Calculated properties

Q: What does PBE+D3(BJ) give for Mg₂ZnCdCl₈ (P1̄, triclinic)?
A: The V/N is 22.8 Å^3/atom.

Task: estimate the r2SCAN+rVV10 result for PtOSe (P3m1, trigonal).
Answer: V/N 15.0 Å^3/atom

Q: What does PET-MAD-S 1.6 (machine-learned potential) give for hexagonal dipalladium silicide?
A: The V/N is 14.1 Å^3/atom.
When it is measured, the volume is 13.94 Å³/atom (diffraction).

Task: estimate the MACE-MPA-0 (machine-learned potential) result for cubic disilver oxide (Pn3̄m, cubic).
Answer: V/N 18.8 Å^3/atom
Experiment gives it a volume of 17.50 Å³/atom (diffraction).

Q: What does DFT (PBE) give for CdZnGe₂O₆ (R3, rhombohedral)?
A: The V/N is 11.2 Å^3/atom.

Q: What does PET-OMAD-S (machine-learned potential) give for In₄AlAs₅ (R3m, rhombohedral)?
A: The V/N is 27.1 Å^3/atom.

Q: What does DFT (PBEsol) give for Mg₂PBr (P6̄m2, hexagonal)?
A: The V/N is 24.2 Å^3/atom.

Q: What does PET-OMat-S (machine-learned potential) give for Cr3Si (Fm-3m)?
A: The V/N is 11.8 Å^3/atom.
Experiment gives Cr3Si (Pm-3n) a volume of 11.81 Å³/atom (diffraction).

Task: estimate the PET-OMAD-S (machine-learned potential) result for K₃AuGe₄ (Pmmn, orthorhombic).
Answer: V/N 29.6 Å^3/atom
In the lab, it shows a volume of 30.13 Å³/atom (diffraction).

Q: What does EAM (force field) give for L10 NiPt (P4/mmm, tetragonal)?
A: The V/N is 12.6 Å^3/atom.

Task: estimate the PBE+D3(BJ) result for 1T-stannic sulfide.
Answer: V/N 22.5 Å^3/atom

Task: estimate the PET-OMat-S (machine-learned potential) result for PbHgSSe (P3m1, trigonal).
Answer: V/N 33.7 Å^3/atom

Task: estimate the DFT-LDA result for Pb₂Ge₂TeSe₃ (Cm, monoclinic).
Answer: V/N 26.5 Å^3/atom

Task: estimate the BLYP result for Cu₂InGaO₄ (P3̄m1, trigonal).
Answer: V/N 13.5 Å^3/atom

Task: estimate the r2SCAN meta-GGA result for Cu6SbAsSe8 (Amm2).
Answer: V/N 22.0 Å^3/atom

Task: estimate the DFT (PBE) result for HfZrB₄ (Immm, orthorhombic).
Answer: V/N 10.1 Å^3/atom

Q: What does DFT (PBEsol) give for vacancy-ordered double perovskite caesium hafnium chloride?
A: The V/N is 30.4 Å^3/atom.

Task: estimate the PET-OMat-S+D3(BJ) (machine-learned potential) result for HfPtS₄ (C2/m, monoclinic).
Answer: V/N 20.0 Å^3/atom

Q: What does revTPSS give for KNaBiNbO₆ (F4̄3m, cubic)?
A: The V/N is 13.8 Å^3/atom.

Task: estimate the DFT (PBEsol) result for In3Al2GaN6 (Cm).
Answer: V/N 13.0 Å^3/atom

Task: estimate the DFT-LDA result for Hf₂ZrC₃ (Immm, orthorhombic).
Answer: V/N 12.2 Å^3/atom

Task: estimate the SevenNet-l3i5 (machine-learned potential) result for NaLiSr₂H₆ (Fm3̄m, cubic).
Answer: V/N 12.4 Å^3/atom

Q: What does DFT (PBE) give for delta-tungsten mononitride?
A: The V/N is 10.4 Å^3/atom.
In the lab, it shows a volume of 10.23 Å³/atom (diffraction).

Task: estimate the DFT (PBEsol) result for Cu₂AlGaS₄ (I4̄, tetragonal).
Answer: V/N 18.2 Å^3/atom

Task: estimate the DFT (PBE) result for rock-salt LaP (Fm-3m).
Answer: V/N 27.7 Å^3/atom
In the lab, LaP (Fm-3m) shows a volume of 27.18 Å³/atom (diffraction).

Task: estimate the SevenNet-0 (machine-learned potential) result for InCu₃O₂ (R3̄m, rhombohedral) (remark: doubtful: it relaxed to a cell whose proportions differ from the given one's by over 8%).
Answer: V/N 14.7 Å^3/atom

Q: What does DFT (PBEsol) give for InGaAl₂O₆ (Cm, monoclinic)?
A: The V/N is 10.8 Å^3/atom.

Q: What does PBE+D3 give for SnSi₂O₆ (C2, monoclinic)?
A: The V/N is 13.9 Å^3/atom.

Q: What does DFT (PBE) give for HfZr₂CN₂ (I4mm, tetragonal)?
A: The V/N is 12.3 Å^3/atom.

Task: estimate the PET-MAD-S 1.6 (machine-learned potential) result for L12 Cu₃Ag.
Answer: V/N 13.0 Å^3/atom

Q: What does SevenNet-0 (machine-learned potential) give for gallium(III) fluoride (GaF₃) (Pm3̄m, cubic)?
A: The V/N is 13.9 Å^3/atom.
Experiment gives GaF3 (R-3c) a volume of 11.77 Å³/atom (293 K, diffraction).

Task: estimate the DFT (PBEsol) result for Mg₂SnSiN₄ (Pc, monoclinic).
Answer: V/N 12.2 Å^3/atom